{"formula": "hcp Cd", "sg": "P63/mmc", "xc": "HSE", "V/N [Å³ per atom]": 22.0, "observed": "volume 21.59 Å³/atom (diffraction)"}
{"formula": "MgGa2Se4", "sg": "P-42m", "xc": "AM05", "ΔHf [eV atom⁻¹]": -0.75}
{"formula": "Hf2V3Co", "sg": "R-3m", "case": "ε_[11-20] = -1%, uniaxial", "xc": "HSEsol", "V/N [Å³ per atom]": 14.9}
{"formula": "VRh", "sg": "Cmmm", "case": "+1.5% biaxial strain in the (100) plane", "xc": "HSE", "V/N [Å³ per atom]": 13.5, "observed": "unstrained VRh (P4/mmm): volume 13.58 Å³/atom (diffraction)"}
{"formula": "Na5H3F2", "sg": "C2/m", "xc": "rev-vdW-DF2", "V/N [Å³ per atom]": 13.1}
{"formula": "Ti4Cr", "sg": "I4/m", "xc": "HSE", "remark": "without LO-TO splitting", "highest-frequency Γ mode without LO–TO splitting [cm⁻¹]": 302}
{"formula": "KIBr2", "sg": "P63/mmc", "xc": "SevenNet-l3i5 (machine-learned potential)", "C11 [GPa]": 6.86, "C12 [GPa]": 4.68, "C13 [GPa]": 7.66, "C33 [GPa]": 19.04, "C44 [GPa]": 0.24}
{"formula": "Ba2CrTeO6", "sg": "Fm-3m", "xc": "GGA-PBEsol", "remark": "doubtful", "V/N [Å³ per atom]": 13.5}
{"formula": "WAl3", "sg": "Pmm2", "xc": "r²SCAN+D3(BJ)-ATM", "V/N [Å³ per atom]": 15.0}
{"formula": "BaRhIrSi2", "sg": "I-4m2", "xc": "SG4", "V/N [Å³ per atom]": 19.4}
{"formula": "rhombohedral boron monosulfide", "xc": "r²SCAN+D3(BJ)", "remark": "without LO-TO splitting", "highest-frequency Γ mode without LO–TO splitting [cm⁻¹]": 1050, "observed": "highest zone-centre phonon 1047 cm⁻¹ (rhombohedral, gamma-GaS type, powder, 300 K, Raman spectroscopy)"}
{"formula": "CaAg2Se2", "sg": "P-3m1", "xc": "r²SCAN", "ρ [g/cm³]": 5.934, "average nearest-neighbour interatomic distance [Å]": 2.794, "lattice constant a [Å]": 4.333, "c lattice constant [Å]": 7.120, "mean distance between the calcium site and the 6 closest atoms [Å]": 2.973}
{"formula": "SrMg2InSn", "sg": "I4mm", "case": "+1.8% [110]/[001] shear strain", "xc": "HSE", "calculated Eg [eV]": 0.00}
{"formula": "ordered ZnS0.2Te0.8", "sg": "I-4", "xc": "GGA-PBEsol", "ΔHf [eV atom⁻¹]": -0.47}
{"formula": "Ni2Ir", "sg": "P-6m2", "xc": "PET-OMat-S (machine-learned potential)", "minimum optical phonon frequency ω_min at the Γ point (imaginary modes negative) [cm⁻¹]": 52.05}
{"formula": "InGeTe2", "sg": "R-3m", "case": "(0001) in-plane biaxial strain of +1.5%", "xc": "r²SCAN", "V/N [Å³ per atom]": 28.7}
{"formula": "Cu3AgGe2Se2Te4", "sg": "P1", "xc": "PET-OMat-S (machine-learned potential)", "ΔHf [eV atom⁻¹]": -0.12}
{"formula": "Cu3Ge", "sg": "Pm-3m", "xc": "r²SCAN", "bulk modulus B0 [GPa]": 142}
{"formula": "MgCu2SnTe4", "sg": "P-42m", "xc": "GGA-PBEsol", "remark": "without LO-TO splitting", "highest-frequency Γ mode without LO–TO splitting [cm⁻¹]": 281}
{"formula": "RbAlPH", "sg": "P63mc", "case": "+3% biaxial strain in the (0001) plane, other dimensions held", "xc": "DFT-LDA", "remark": "without LO-TO splitting", "highest-frequency Γ mode without LO–TO splitting [cm⁻¹]": 1646}
{"formula": "CuYTe2", "sg": "R3m", "case": "on the lattice of CuInTe2", "xc": "GGA-PBEsol", "minimum optical phonon frequency ω_min at the Γ point (imaginary modes negative) [cm⁻¹]": 18.09}
{"formula": "CuInSnS4", "sg": "I-4", "xc": "DFT-LDA", "ΔHf [eV atom⁻¹]": -0.52}
{"formula": "BaYTe2", "sg": "P4/mmm", "xc": "GGA-PBEsol", "ΔHf [eV atom⁻¹]": -1.43}
{"formula": "Ba4CdTe5", "sg": "I4/mmm", "xc": "BLYP", "effective mass of electrons [m0]": 0.29}